{"compound": "TlCr₂Te₄", "space_group": "C2/m", "method": "DFT-PBEsol", "phonon-limited resistivity at 300 K along the best direction [μΩ cm]": 59.36, "mean spin polarisation of a current that phonons alone scatter [%]": -44, "size of the mean spin polarisation of a current that phonons alone scatter [%]": 44, "largest spin polarisation along any direction of a current that phonons alone scatter [%]": 61}
{"compound": "KNaTiO₃", "space_group": "C2/c", "method": "r2SCAN+rVV10", "shear modulus [GPa]": 32, "Young's modulus [GPa]": 83}
{"compound": "MgMoO₄·H₂O", "space_group": "P1̄", "method": "DFT (r2SCAN)", "density [g/cm³]": 3.17, "energy above competing phases [meV/atom]": -11, "cohesive energy [eV/atom]": 4.93}
{"compound": "NaZr₂AsTe₂", "space_group": "R3̄m", "method": "DFT (r2SCAN)", "magnetic moment [μB per atom]": 0.0}
{"compound": "chalcopyrite cadmium silicon arsenide", "method": "HSEsol, of the electrons alone, at long wavelengths", "birefringence": 0.017, "refractive index": 3.268}
{"compound": "Nb₂O₂(SO₄)₃", "space_group": "Pna2₁", "method": "r2SCAN+rVV10", "shear modulus [GPa]": 26, "Young's modulus [GPa]": 66}
{"compound": "CdP2", "space_group": "Pna21", "measured": "CdP2 (P43212): thermal conductivity 15 W/(m K) (single crystal, 300 K)", "method": "DFT (r2SCAN)", "lattice thermal conductivity along a at 300 K by the Boltzmann equation in r2SCAN [W/(m K)]": 8.90, "lattice thermal conductivity along b at 300 K by the Boltzmann equation in r2SCAN [W/(m K)]": 8.75, "lattice thermal conductivity along c at 300 K by the Boltzmann equation in r2SCAN [W/(m K)]": 10.04, "free path beyond which half of the heat is carried at 300 K by the Boltzmann equation in r2SCAN [nm]": 337.7, "mean lattice thermal conductivity with one isotope of each element at 300 K by the Boltzmann equation in r2SCAN [W/(m K)]": 9.41, "share of the heat-carrying phonons' scattering that is by four-phonon collisions at 300 K by the Boltzmann equation in r2SCAN [%]": 8.8}
{"compound": "HfTaSe₄", "space_group": "C2/m", "method": "r2SCAN+rVV10", "bulk modulus [GPa]": 40}
{"compound": "Sn₃WO₆", "space_group": "P1", "method": "DFT (r2SCAN)", "static dielectric constant": 9}
{"compound": "langasite-type Sr₃Al₃TaSi₂O₁₄", "system": "(101̄0) face", "method": "DFT (r2SCAN)", "surface energy [J/m²]": 1.1}
{"compound": "Cu₂MgSiTe₄", "space_group": "I4̄2m", "method": "r2SCAN+rVV10", "lattice thermal conductivity in its best direction at 300 K by the Boltzmann equation in r2SCAN [W/(m K)]": 6.52}
{"compound": "GaOF", "space_group": "Pmn21", "method": "DFT (r2SCAN)", "bulk modulus [GPa]": 169}
{"compound": "Dy₃Pt₅Ga₆", "space_group": "Immm", "method": "DFT (r2SCAN)", "shear modulus [GPa]": 46, "Young's modulus [GPa]": 124}
{"compound": "sulvanite Cu₃NbTe₄", "space_group": "P4̄3m", "method": "r2SCAN+rVV10, Reuss's bound at 300 K", "Reuss bulk modulus at 300 K by r2SCAN with dispersion forces [GPa]": 36.3}
{"compound": "LiAg₃O₄", "space_group": "Cmmm", "method": "DFT (r2SCAN)", "magnetic moment [μB per atom]": 0.0}
{"compound": "Sn₂SiTe₆", "space_group": "C2/c", "method": "Boltzmann equation in r2SCAN+rVV10", "share of the lattice thermal conductivity that is tunnelling between modes at 300 K by the Boltzmann equation in r2SCAN [%]": 17.21, "ratio of the best direction's lattice thermal conductivity to the worst's at 300 K by the Boltzmann equation in r2SCAN": 1.55, "lattice thermal conductivity in its worst direction at 300 K by the Boltzmann equation in r2SCAN [W/(m K)]": 0.43, "mean width of the phonons, as a share of their frequency, at 300 K by the Boltzmann equation in r2SCAN [%]": 2.42, "mean lattice thermal conductivity at 300 K by the Boltzmann equation in r2SCAN [W/(m K)]": 0.52}